Cs2KMoF6 (Fm-3m) / hybrid DFT (HSE06) / computed widest gap near the Fermi level 4.338 eV / computed gap between filled and empty levels 4.338 eV / largest spin moment on one atom 1.996 μB
PrBi2O4Br (P4/mmm), neutral oxygen self-interstitial, 32-atom supercell / DFT (r2SCAN) / density of states within about 0.4 eV of the Fermi level 0.296 states/eV per atom / spin polarisation near the Fermi level 86.65 % / largest spin moment on one atom 1.808 μB
CrVMoO7 (P-1), titanium at the chromium position, substitution level 1/4 / r2SCAN+rVV10 / net spin moment of the cell 10 μB / largest spin moment on one atom 2.498 μB
Mo3RuCo2Si3(11-20) slab (P3m1), 5.9 Å thin film / r2SCAN+rVV10 / work function 4.5 eV
W3MoN4(110) slab (Pmn2_1), 8.1 Å thin film / PET-OMat-S (machine-learned potential) / surface energy 1.5 J/m²
MgYNi2Si2 (P-3m1), (10-10) surface, 10.5 Å film / DFT-PBEsol / density of states within about 0.2 eV of the Fermi level 0.657 states/eV per atom
TlInF3(110) slab (C2/m), 4.2 Å thin film / hybrid DFT (HSE06) / computed band gap 4.3 eV
CaMg3Al8 (P3m1), neutral aluminum-site vacancy (site 3 of 4), 36-atom supercell / PBEsol+D3(BJ) / density of states within about 0.4 eV of the Fermi level 0.443 states/eV per atom
silver thioarsenate(100) slab (Pmn2_1), 11.6 Å thin film / HISS / ionization potential 6.7 eV
Ba4SSe3 (R-3m), (11-20) surface, 6.9 Å film / r2SCAN+D4 / ionization potential 3.6 eV
Fe4IrAl5(110) slab (P4/mmm), 6.1 Å thin film / HISS / net magnetic moment 1.0 μB per atom
Mg3WN3 (Cmcm), (001) surface, 6.6 Å film / DFT-PBEsol / density of states within about 0.2 eV of the Fermi level 0.260 states/eV per atom
BaNb7O9 (P4/mmm), Na substituting for Nb (site 1 of 3), 1 in 14 / r2SCAN+SOC (remark: doubtful: it includes the strain energy of another functional's geometry) / substitution energy 0.9 eV
NaRhS2 (P-3m1) / hybrid DFT (HSE06) / mean electron effective mass 0.39 electron masses
Zn8SeTe7 (Cm), neutral zinc self-interstitial, 32-site supercell, all Δμ = 0 relative to the elemental phases / DFT (r2SCAN) / formation energy 2.1 eV
KAgCl3 (C2/c), rubidium at the potassium position, substitution level 1/6 / hybrid DFT (HSE06) (remark: doubtful: the cells may differ in a second way, such as a distortion that only some of them made, so their differences needn't come from the stated change) / computed widest gap near the Fermi level 3.331 eV / computed gap between filled and empty levels 0.452 eV
Nb5Ru (C2/m) / DFT-PBEsol / density of states within about 0.4 eV of the Fermi level 0.815 states/eV per atom
Sc2Cu2In (P4/mbm) / MACE-MPA-0 (machine-learned potential) / volume 18 Å³ per atom
ZrCo2P2, (100)-oriented slab, thickness t ≈ 7 Å (ordered-cell indices), Mn substitution at the outermost Co sites / DFT (r2SCAN) / net magnetic moment 0.7 μB per atom
In5GaTeSe5 (Cm), nanosheet, 1L nanosheet / r2SCAN+D3(BJ) / formation energy -0.6 eV per atom
EuCd2Sb2 (P-3m1) / PBEsol+SOC / net magnetic moment 1.4 μB per atom [observed: saturation moment per atom = 1.4 μB (trigonal, single crystal, in a saturating field, 2 K, isothermal magnetisation)]
TaNi4P2(001) slab (P4_2/mnm), 7.0 Å thin film / DFT-PBEsol / computed band gap 0.0 eV
ferric vanadate-IV(001) slab, 9.5 Å thin film / DFT-PBEsol (remark: not the ground state) / net magnetic moment 0.8 μB per atom
Rh2Al2Si (P-3m1) / HISS / computed band gap 0.0 eV
MgCd2Te3 (Cmc2_1) / hybrid DFT (HSE06) / computed smallest direct gap 2.079 eV
Rh4PtGa5(110) slab (P4/mmm), 6.2 Å thin film / GAM / density of states within about 0.2 eV of the Fermi level 0.514 states/eV per atom
In3AlN4(11-20) slab (R-3m), 8.0 Å thin film / vdW-DF3-opt1 (remark: doubtful: it includes the strain energy of another functional's geometry) / surface energy 1.8 J/m²
V5Se8 (C2/m) / DFT-PBEsol / density of states within about 0.4 eV of the Fermi level 0.697 states/eV per atom / spin polarisation near the Fermi level 18.88 % / largest spin moment on one atom 1.550 μB
In3Bi3SeS7 (Cm) / PET-OMAD-S (machine-learned potential) / shear modulus (Hill average) 9.06 GPa / Young's modulus (Hill average) 25.66 GPa / highest zone-centre vibration of the computed cell 277.4 cm⁻¹ / energy of mixing from In3Bi3Se8 and In3Bi3S8 in the R-3m structure 3.716 meV/atom / Poisson's ratio (Hill average) 0.416 / longitudinal speed of sound in a polycrystal 3.346 km/s
CaZn2Al2 (I4/mmm), neutral antisite calcium on the aluminum sublattice, 25-site supercell, all Δμ = 0 relative to the elemental phases / DFT-PBEsol / formation energy 1.5 eV
MgYAu2 (P6_3/mmc), cadmium at the magnesium position, substitution level 1/8 / PET-OMat-S (machine-learned potential) / substitution energy 0.4 eV
LaAu3Al3(100) slab (Pmmn), 8.8 Å thin film / hybrid DFT (HSE06) / density of states within about 0.2 eV of the Fermi level 0.357 states/eV per atom